Calculated properties

According to r2SCAN+rVV10, CdAl2O4 (cadmium aluminate) in Imma has a formation energy per atom of -2.6 eV/atom. As measured, CdAl2O4 (Fd-3m) has a formation enthalpy of -1917 kJ/mol, or -2.838 eV/atom (298 K, Kubaschewski's thermochemical tables).